crystal	space group	system	observed	method	remark	result
Ta2GeSeTe	P3m1	-	-	BEEF-vdW	-	electronic density of states near the Fermi level (within about 0.2 eV) 0.349 states/eV per atom
Nb2NiAs	P21/m	-	-	HISS	-	electronic density of states near the Fermi level (within about 0.2 eV) 0.393 states/eV per atom
LaYSbP	R3m	-	-	HISS	-	electronic density of states near the Fermi level (within about 0.2 eV) 0.073 states/eV per atom; Voigt–Reuss–Hill shear modulus 45.73 GPa; Hill-averaged Young's modulus 113.2 GPa; elastic stiffness constant C11 125.5 GPa; elastic stiffness constant C12 37.49 GPa; elastic stiffness constant C13 49.76 GPa
IrNi3Cu4	Cmm2	-	-	HISS	-	electronic density of states near the Fermi level (within about 0.2 eV) 0.246 states/eV per atom; spin polarization P close to the Fermi level 1.66 %; largest local magnetic moment (spin contribution) 0.974 μ_B
Pd5Mn2Sb	I4/mmm	-	-	HSE06	-	electronic density of states near the Fermi level (within about 0.2 eV) 0.302 states/eV per atom; largest local magnetic moment (spin contribution) 4.423 μ_B
YAgSn	P63mc	-	-	rSCAN	-	electronic density of states near the Fermi level (within about 0.2 eV) 0.145 states/eV per atom
TiAlN2	R-3m	-	-	PBEsol	-	electronic density of states near the Fermi level (within about 0.2 eV) 0.323 states/eV per atom; average Fermi velocity 5.075 10⁵ m/s
Sr2IrPtSi2	P-4m2	+3.6% shear strain between [100] and [001]	-	PBEsol	-	electronic density of states near the Fermi level (within about 0.2 eV) 0.326 states/eV per atom; energy difference ΔE with respect to the unstrained lattice 2.910 meV per atom; shear stress σs 1.112 GPa
Sn4CSi3	Amm2	(001) biaxial strain, ε = +0.5%	-	LDA	-	electronic density of states near the Fermi level (within about 0.2 eV) 0.106 states/eV per atom
L12 Pt3Ga	-	-	-	LDA	-	electronic density of states near the Fermi level (within about 0.2 eV) 0.643 states/eV per atom; average Fermi velocity 3.519 10⁵ m/s
Ca2AgPd3Al4	P-4m2	with the lattice vectors of Sr2AgPd3Al4	-	LDA	-	electronic density of states near the Fermi level (within about 0.2 eV) 0.507 states/eV per atom
MnCoZrSi2	I-4m2	-	-	SOGGA	-	electronic density of states near the Fermi level (within about 0.2 eV) 0.964 states/eV per atom; spin polarization P close to the Fermi level -53.20 %; largest local magnetic moment (spin contribution) 1.579 μ_B
NbRh2Co	Ama2	-	-	r2SCAN	-	electronic density of states near the Fermi level (within about 0.2 eV) 0.730 states/eV per atom; Voigt–Reuss–Hill shear modulus 130.5 GPa; Hill-averaged Young's modulus 336.5 GPa; VRH Poisson's ratio 0.289; longitudinal wave speed cL in a polycrystal 6.358 km/s; vt (polycrystal) 3.461 km/s
Fe3Si	Fm-3m	-1.2% uniaxial strain along [001]	unstrained Fe3Si (Fm-3m): ordered moment 1.2 μB (for Fe)	PBEsol	-	electronic density of states near the Fermi level (within about 0.2 eV) 0.919 states/eV per atom; average Fermi velocity 2.040 10⁵ m/s; spin polarization P close to the Fermi level 15.68 %; largest local magnetic moment (spin contribution) 2.476 μ_B; energy difference ΔE with respect to the unstrained lattice 0.933 meV per atom; uniaxial stress (tension positive) -2.186 GPa
Sr2LiPd4Sb3	P-4m2	-	-	PBEsol	doubtful	electronic density of states near the Fermi level (within about 0.2 eV) 0.400 states/eV per atom
Mg2Y3Sn	P-3m1	(0001) biaxial strain, ε = +1.2%	-	rSCAN	-	electronic density of states near the Fermi level (within about 0.2 eV) 0.619 states/eV per atom
Fe2Co4Pd	R3m	-	-	r2SCAN	-	electronic density of states near the Fermi level (within about 0.2 eV) 0.784 states/eV per atom; spin polarization P close to the Fermi level -64.60 %; largest local magnetic moment (spin contribution) 2.798 μ_B
TiAu4	I4/m	-	-	r2SCAN+SOC	-	electronic density of states near the Fermi level (within about 0.2 eV) 0.626 states/eV per atom
TaS	P63/mmc	-	-	HSEsol	-	electronic density of states near the Fermi level (within about 0.2 eV) 0.448 states/eV per atom; average Fermi velocity 8.276 10⁵ m/s
FeRh7	I4/mmm	-	-	r2SCAN	-	electronic density of states near the Fermi level (within about 0.2 eV) 1.096 states/eV per atom; spin polarization P close to the Fermi level 10.62 %; largest local magnetic moment (spin contribution) 3.472 μ_B
In7Bi2	P-31m	-	-	LDA	doubtful	electronic density of states near the Fermi level (within about 0.2 eV) 0.492 states/eV per atom
L12 VPt3	-	external pressure of 6 GPa	VPt3 (phase not stated) at ambient pressure: ordered moment 1 μB (for V, 1.7 K, atomically ordered)	r2SCAN	-	electronic density of states near the Fermi level (within about 0.2 eV) 0.909 states/eV per atom; average Fermi velocity 2.985 10⁵ m/s; spin polarization P close to the Fermi level 61.52 %; largest local magnetic moment (spin contribution) 1.593 μ_B
Sr3Ni2O5	Cmmm	-	-	LDA	-	electronic density of states near the Fermi level (within about 0.2 eV) 0.755 states/eV per atom; spin polarization P close to the Fermi level -34.12 %; largest local magnetic moment (spin contribution) 0.185 μ_B
A15 Cr3Pt	-	-	-	WC	-	electronic density of states near the Fermi level (within about 0.2 eV) 1.430 states/eV per atom
SrCuSi2	Cmcm	-	-	r2SCAN+SOC	-	electronic density of states near the Fermi level (within about 0.2 eV) 0.319 states/eV per atom
ScV2Ga4	I4/mmm	-	-	vdW-DF-cx	-	electronic density of states near the Fermi level (within about 0.2 eV) 0.523 states/eV per atom
Co3PdPt2	Amm2	with the lattice vectors of Co3PdNi2	-	PBEsol	-	electronic density of states near the Fermi level (within about 0.2 eV) 0.833 states/eV per atom; spin polarization P close to the Fermi level -50.37 %; largest local magnetic moment (spin contribution) 1.813 μ_B
PbCu2O3	Cmmm	with the lattice vectors of CaCu2O3	-	HSE06	-	electronic density of states near the Fermi level (within about 0.2 eV) 0.224 states/eV per atom
HfMo2N2	Immm	-	-	r2SCAN	-	electronic density of states near the Fermi level (within about 0.2 eV) 0.428 states/eV per atom; Voigt–Reuss–Hill shear modulus 96.99 GPa; Hill-averaged Young's modulus 261.8 GPa; VRH Poisson's ratio 0.350; longitudinal wave speed cL in a polycrystal 6.159 km/s; vt (polycrystal) 2.961 km/s
ScTa5	Cmmm	external pressure of 1 GPa	-	PBEsol	-	electronic density of states near the Fermi level (within about 0.2 eV) 1.337 states/eV per atom; Voigt–Reuss–Hill shear modulus 48.49 GPa; Hill-averaged Young's modulus 132.6 GPa; enthalpy difference with respect to the Cm structure -100.8 meV per atom; VRH Poisson's ratio 0.368; longitudinal wave speed cL in a polycrystal 3.997 km/s
1T-niobium diselenide	-	-	-	LDA (VWN)	-	electronic density of states near the Fermi level (within about 0.2 eV) 0.613 states/eV per atom; average Fermi velocity 4.514 10⁵ m/s
MgMoIr2	P4/mmm	-	-	optB88-vdW	-	electronic density of states near the Fermi level (within about 0.2 eV) 0.600 states/eV per atom; average Fermi velocity 5.719 10⁵ m/s